compound  symmetry  case  functional  remark  result  experiment
GeH₃Cl  Cmc2₁, #36  -  Hartree-Fock  -  theoretical smallest direct gap 13.54 eV  -
Bi₄Sc₅S  I4/mmm, #139  -  r2SCAN  -  energy of formation -1.0 eV/atom  -
PAt₃  R3̄, #148  -  rev-vdW-DF2  -  lattice constant a 7.178 Å; lattice constant c 20.21 Å; density 7.302 g/cm³  -
Hg₄Pb₄Se₂Te₃S₃  Pm, #6  -  PBEsol  -  volume 27 Å³/atom  -
Cr₂V₁₂SiGe  Fm3̄, #202  -  PET-OMat-S (machine-learned potential)  -  volume 13 Å³/atom  -
CH5NO2  Pc  at 4 GPa  HSE06+D3  -  lattice constant a 3.386 Å; lattice constant b 4.461 Å; lattice constant c 8.752 Å; density 1.585 g/cm³; mean distance to the nearest neighbour 1.096 Å; shortest distance from C to its first shell of neighbours 1.101 Å  CH5NO2 (Pc): a = 3.775, b = 4.674, c = 9.095 Å (single crystal, 200 K, single-crystal X-ray diffraction, on the paper's own axes)
ZnAgCr₄O₈  F4̄3m, #216  -  PBEsol  -  elastic constant C44 61.10 GPa; Poisson's ratio (Hill average) 0.376; longitudinal speed of sound in a polycrystal 6.701 km/s; transverse speed of sound in a polycrystal 2.991 km/s; elastic Debye temperature 456.8 K  -
C₁₈H₁₀S₄  P1̄, #2  pressure: 8 GPa  DD-RSH-CAM  -  theoretical smallest direct gap 1.169 eV  -
C₄H₁₀N₄O₂  P1̄, #2  pressure: 2 GPa  rVV10  doubtful: the cell may not be fully relaxed  hole mass (harmonic mean over directions) 7.770 m_e  -
Pd₂Pt₃Rh  P4/mmm, #123  -  PBEsol+DMFT  -  theoretical band gap 0.0 eV  -
In₅NSb₄  Cmmm, #65  -  MS-PBEl  -  density of states within about 0.2 eV of the Fermi level 0.447 states/eV per atom  -
ZnCd₆S₂Se₅  R3m, #160  ε_biax = -1.2% in the (0001) plane  Stillinger-Weber (force field)  -  volume 26 Å³/atom  -
NbScPb₂O₆  C2/m, #12  -  vdW-DF-cx  doubtful: it includes the strain energy of another functional's geometry  energy of formation -2.6 eV/atom  -
Pd2Au8InSn  P-1  -1.5% biaxial strain in the (001) plane  PET-OMat-S (machine-learned potential)  -  volume 18 Å³/atom  -
BaNb5O8  P4/m  +0.75% biaxial strain in the (001) plane  PET-OMAD-S (machine-learned potential)  -  energy relative to the unstrained cell 1.567 meV/atom; mean in-plane stress, positive in tension 2.590 GPa  -
K₂SBr₃Cl₃  Fmm2, #42  -  PBEsol  -  theoretical smallest direct gap 1.837 eV  -
C4H10Se  P1  -  LDA  -  theoretical band gap 3.4 eV  -
CrMn₂ZnO₆  R3, #146  ε_biax = +0.75% in the (0001) plane  PBEsol  -  volume 10 Å³/atom  -
ZnAu₅Ag₄  P2/m, #10  uniaxially strained by -0.5% along [100]  HSE06  -  volume 17 Å³/atom  -
SiO2  I41/amd  -1% uniaxial strain along [100]  PBEsol  -  energy relative to the unstrained cell 0.715 meV/atom; uniaxial stress, positive in tension -1.134 GPa  -
Cs4IrS4  C2/m  -  MACE-MPA-0 (machine-learned potential)  not the ground state  shear modulus (Hill average) 6.91 GPa; Young's modulus (Hill average) 18.52 GPa; Poisson's ratio (Hill average) 0.340; longitudinal speed of sound in a polycrystal 2.599 km/s; transverse speed of sound in a polycrystal 1.280 km/s; elastic Debye temperature 128.1 K  -
C40 TiSi₂  P6₂22, #180  (101̄0) biaxial strain, ε∥ = +2%, ε⊥ = 0  r2SCAN+D3(BJ)  -  density of states within about 0.2 eV of the Fermi level 0.377 states/eV per atom; energy relative to the unstrained cell 14.17 meV/atom; mean in-plane stress, positive in tension 7.977 GPa  -
VZnGa  P63/mmc  at 3 GPa  PBEsol  -  change in volume -2.060 %  -
Zn₂Sb₂O₇  C2/m, #12  uniaxially strained by +1.2% along [001]  r2SCAN  -  theoretical smallest direct gap 2.470 eV  -